Computed values

- AuScO<sub>3</sub> (Cmmm): SCAN+rVV10 mean atomic volume 13 Å³ per atom
- WNb<sub>2</sub>HfO<sub>10</sub> (P4mm): PBEsol+U average electron effective mass 0.84 mₑ
- In<sub>5</sub>As<sub>3</sub>S<sub>2</sub>O (Pmm2): HSE12 mean atomic volume 28 Å³ per atom
- Pd<sub>2</sub>LaBaP<sub>2</sub> (P-3m1), under 1.5 GPa pressure: MS0 density of states N(E) averaged over approximately E<sub>F</sub> ± 0.2 eV 0.243 states/eV per atom
- Ru<sub>5</sub>MoSi<sub>4</sub> (P4/mmm): PBEsol Voigt–Reuss–Hill shear modulus 122.1 GPa, Young's modulus (Voigt–Reuss–Hill average) 320.4 GPa, C<sub>11</sub> 530.9 GPa, C<sub>12</sub> 148.0 GPa, C<sub>13</sub> 178.5 GPa, C<sub>33</sub> 486.2 GPa
- K<sub>4</sub>SSe (R-3m): PET-OMAD-S (machine-learned potential) C<sub>44</sub> 10.54 GPa, polycrystalline Poisson's ratio ν (Hill average) 0.272, longitudinal wave velocity of the polycrystalline aggregate 3.807 km s⁻¹, transverse wave speed c<sub>T</sub> in a polycrystalline solid 2.130 km s⁻¹, θ<sub>D</sub> from elastic constants 216.2 K
- Al3BN3Sb (P3m1): HSE06 mean atomic volume 13 Å³ per atom
- NiCo4 (I4/m): r²SCAN lattice parameter a 5.497 angstrom, lattice parameter c 3.539 angstrom, D<sub>calc</sub> 9.143 g/cm^3, average nearest-neighbor distance ⟨d<sub>NN</sub>⟩ 2.453 angstrom, mean Ni–neighbor distance (12 nearest neighbors) 2.472 angstrom
- Ga<sub>3</sub>InN<sub>3</sub>As (P3m1): r²SCAN mean atomic volume 15 Å³ per atom
- AlZn<sub>3</sub>Li<sub>2</sub> (R-3m): r²SCAN ρλ along the c-axis 13.58 10⁻¹⁶ Ω m²
- Zn<sub>3</sub>CdS<sub>3</sub>Te (P3m1), under 2 GPa pressure: Stillinger-Weber (force field) mean atomic volume 23 Å³ per atom
- cubic cesium silver bismuth chloride, -1.6% equibiaxial strain in (001): LDA mean atomic volume 28 Å³ per atom; vs experiment: unstrained Cs2AgBiCl6 (Fm-3m): volume 31.43 Å³/atom (293 K, diffraction)
- SnCd<sub>4</sub>Te<sub>5</sub> (Immm): r²SCAN density of states N(E) averaged over approximately E<sub>F</sub> ± 0.2 eV 0.159 states/eV per atom
- SrBaFr<sub>2</sub>F<sub>6</sub> (Fm-3m): LAK (remark: doubtful: it includes the strain energy of another functional's geometry) formation energy from the elements -3.7 eV atom⁻¹
- AuLaS<sub>2</sub> (Pnnm): r²SCAN (remark: without LO-TO splitting) top zone-centre optical mode 341 cm-1
- Sr2PtAuN (P4/mmm): r2SCAN+SOC density of states N(E) averaged over approximately E<sub>F</sub> ± 0.2 eV 0.365 states/eV per atom
- K4OBrI (I4mm): PBEsol Voigt–Reuss–Hill shear modulus 7.94 GPa, Young's modulus (Voigt–Reuss–Hill average) 20.40 GPa, C<sub>11</sub> 34.96 GPa, C<sub>12</sub> 5.95 GPa, C<sub>13</sub> 7.43 GPa
- CaLa3 (P-6m2): PET-OMAD-S (machine-learned potential) (remark: without LO-TO splitting) top zone-centre optical mode 121 cm-1
- GaIn<sub>2</sub>Te<sub>3</sub> (P-3m1), -2% equibiaxial strain in (0001): PBEsol mean atomic volume 27 Å³ per atom
- Co<sub>2</sub>CeMgP<sub>2</sub> (P-3m1): LDA mean atomic volume 14 Å³ per atom
- Hf<sub>4</sub>SbAs<sub>3</sub>Bi<sub>4</sub> (I4mm): optB88-vdW (remark: doubtful) density of states N(E) averaged over approximately E<sub>F</sub> ± 0.4 eV 0.266 states/eV per atom
- Nb<sub>2</sub>Se (P4/nmm): optB88-vdW density of states N(E) averaged over approximately E<sub>F</sub> ± 0.4 eV 0.616 states/eV per atom
- ZnMnSr<sub>2</sub>O<sub>2</sub>Te<sub>2</sub> (Cm): r2SCANh largest local spin magnetic moment μ<sub>spin</sub> 3.955 Bohr magnetons
- Mn<sub>2</sub>La<sub>2</sub>O<sub>3</sub>Te<sub>2</sub> (I4/mmm), at the lattice parameters of La<sub>2</sub>Mn<sub>2</sub>O<sub>3</sub>Se<sub>2</sub>: HSE06 average nearest-neighbor distance ⟨d<sub>NN</sub>⟩ 2.372 angstrom, Te-site bond length averaged over the 4 nearest neighbours 2.871 angstrom